At the PET-MAD-S 1.6 (machine-learned potential) level, W$_{2}$SiC in Pmm2 shows an atomic volume of 13.0 Å^3/atom.
At the r2SCAN level, Sr$_{2}$NiF$_{6}$ in P$\bar{3}$m1 shows an atomic volume of 12.6 Å^3/atom.
At the MACE-MPA-0 (machine-learned potential) level, LiTl$_{2}$TiCl$_{6}$ in R$\bar{3}$ shows an atomic volume of 24.9 Å^3/atom.
At the MACE-MPA-0 (machine-learned potential) level, Ru$_{5}$Rh in C2/m shows an atomic volume of 13.9 Å^3/atom.
According to PBEsol, LaPdHg in P$\bar{6}$2m has an atomic volume of 22.9 Å^3/atom.
At the PET-OMat-S (machine-learned potential) level, AgCuAu$_{2}$Sn$_{2}$ in Immm shows an atomic volume of 19.8 Å^3/atom.
According to PBEsol, Na9Ag3Sb4O16 in P2 has an atomic volume of 12.9 Å^3/atom.
According to PBEsol, Sc$_{2}$Cr$_{2}$CSi$_{2}$ in C2/m has an atomic volume of 13.9 Å^3/atom.
According to PBEsol+D3(BJ), ordered Li$_{2}$Si$_{0.5}$Ge$_{0.5}$S$_{3}$ in Cm has an atomic volume of 18.8 Å^3/atom.
At the PBEsol level, CaPt$_{2}$ in P6$_{3}$/mmc shows an atomic volume of 18.4 Å^3/atom.
According to PBEsol, BaTeSe$_{2}$ in C2/c has an atomic volume of 29.6 Å^3/atom.
At the r2SCAN+rVV10 level, Ti$_{2}$Co$_{3}$NiSi$_{4}$ in C222 shows an atomic volume of 12.5 Å^3/atom.
According to PET-MAD-S 1.6 (machine-learned potential), ZrVGe in I4/mmm has an atomic volume of 17.0 Å^3/atom.
At the r2SCAN+D3(BJ)-ATM level, NbSe2 in Cm shows an atomic volume of 22.3 Å^3/atom. In experiments on NbSe2 (P-6m2), the volume is 22.24 Å³/atom (diffraction).
At the MACE-MPA-0 (machine-learned potential) level, ordered Ta$_{0.25}$Nb$_{0.75}$NO in Cm shows an atomic volume of 14.1 Å^3/atom.
At the r2SCAN level, Ca$_{2}$BiPO$_{6}$ in Cmc2$_{1}$ shows an atomic volume of 14.1 Å^3/atom.